Sr2TiO3F2 (P4/nmm): theory against experiment

### Lattice constant a
| source | value | notes |
|---|---|---|
| lab | 3.804 Å | X-ray and neutron powder diffraction |
| lab | 3.805 Å | 295 K, powder XRD |
| HSE | 3.773 Å | calculated |
| r²SCAN | 3.778 Å | calculated |

### Lattice constant c
| source | value | notes |
|---|---|---|
| lab | 15.566 Å | 295 K, powder XRD |
| lab | 15.51 Å | X-ray and neutron powder diffraction |
| r²SCAN | 15.69 Å | calculated |
| HSE | 15.78 Å | calculated |

### Band gap
| source | value | notes |
|---|---|---|
| lab | 3.36 eV | powder, 295 K, diffuse reflectance |
| r²SCAN+D3(BJ) | 2.75 eV | calculated |
| HISS | 4.79 eV | calculated |
| PBEsol0 | 4.63 eV | calculated |
| r²SCAN | 2.72 eV | calculated |
| GW (G0W0@r²SCAN) | 4.66 eV | calculated |
| HLE17 | 2.32 eV | calculated |
| GGA-PBEsol | 2.31 eV | calculated |
| HSE12s | 4.36 eV | calculated |
| vdW-DF-C09 | 2.26 eV | calculated |
| PBEsol+U | 2.63 eV | calculated |
| HSE | 3.96 eV | calculated |
| BEEF-vdW | 2.31 eV | calculated |
| BLYP | 2.25 eV | calculated |